First-principles data

According to DFT-r2SCAN, AlAs3In2 (I-4m2) (-1% uniaxial strain along [110]) has a lowest ω_opt(Γ) (< 0 if imaginary) of 53.69 cm-1.

According to CHGNet 0.3.0 (machine-learned potential), O8Si3Sn (Pmmm) has a mean atomic volume of 9.1 Å³ per atom.

At the GFN1-xTB (tight binding) level, CHfN4V4 (R3m) (remark: doubtful: it relaxed to a cell whose proportions differ from the given one's by over 8%) shows a Hill shear modulus of 95.27 GPa, a polycrystalline Young's modulus (Hill) of 245.6 GPa, a C11 of 365.5 GPa, a C12 of 184.0 GPa, a C13 of 97.95 GPa and a C33 of 291.8 GPa.

At the DFT-PBEsol level, Pb2Zn2SeSTe2 (P3m1) shows a formation energy per atom of -0.34 eV atom⁻¹.

According to PW91, AuTm (Pm-3m) (on the lattice of TmHg) has a net spin moment of 0.65 μ_B/atom.

At the PET-MAD-S 1.6 (machine-learned potential) level, Ag2Si2Sr (I4/mmm) (+2% biaxial strain in the (001) plane) shows an energy difference ΔE with respect to the unstrained lattice of 5.439 meV/atom and a mean biaxial stress (tension positive) of 2.104 GPa.

According to DFT-PBEsol, AlCu2GaO4 (P-3m1) (-1% uniaxial strain along [0001]) (remark: doubtful) has a hole conductivity effective mass (directional harmonic mean) of 3.652 m_0.

According to rev-vdW-DF2, BN (P-6m2) has a mean atomic volume of 8.9 Å³ per atom. As measured, BN (F-43m) has a volume of 5.91 Å³/atom (diffraction).